Calculated properties

Pb2ZnWO6 [Fm-3m, #225] by PBEsol -> isotropic shear modulus μ (Hill approximation) 50.10 GPa, Young's modulus (Voigt–Reuss–Hill average) 135.8 GPa, elastic stiffness coefficient c11 214.3 GPa, elastic stiffness coefficient c12 126.7 GPa, elastic stiffness coefficient c44 54.78 GPa
Mg3STe2 [Imm2, #44] by HSE06 -> electron band mass 0.22 m_0
HMgOF [Pmn21, #31] by HSE06 -> calculated direct gap Eg,dir 7.010 eV
B2 NiGa [Pm-3m] by LDA -> cell volume per atom 11.6 Å^3/atom; vs measured: volume = 12.09 Å³/atom (diffraction)
UCd2O5 [C2/c], +3% biaxial strain in the (001) plane by PBEsol (remark: doubtful: two programs disagree under PBEsol) -> hole eff. mass (directional harmonic avg.) 2.037 m_0
VNi2 [I4/mmm, #139] by RPA@r²SCAN -> heat of formation -0.19 eV atom⁻¹
Ti3Pd3GeSi2 [Imm2, #44] by HLE17 -> hole eff. mass (directional harmonic avg.) 1.041 m_0, median photon energy of the optical transitions 1.898 eV
ordered Mg0.5Cd0.5Te [Cm, #8], Cm configuration, 54% heteroatomic pairs by r2SCAN -> heat of formation -0.81 eV atom⁻¹
Y2CoCuO6 [R-3, #148] by PET-OMat-S (machine-learned potential) -> elastic stiffness coefficient c11 193.4 GPa, elastic stiffness coefficient c12 196.8 GPa, elastic stiffness coefficient c13 81.63 GPa, elastic stiffness coefficient c33 205.7 GPa, elastic stiffness coefficient c44 21.21 GPa
SrPtSn3 [I4mm, #107] by PET-OMat-S (machine-learned potential) -> cell volume per atom 27.1 Å^3/atom
CuPt [Pmma, #51] by PBEsol -> heat of formation -0.09 eV atom⁻¹
Co8BC3 [C2/m, #12], non-spin-polarized by PBEsol -> unit-cell parameter a 8.456 Å, cell parameter along the b axis 5.746 Å, lattice constant c 6.049 Å, D_calc 8.083 g/cm^3, average nearest-neighbour interatomic distance 1.878 Å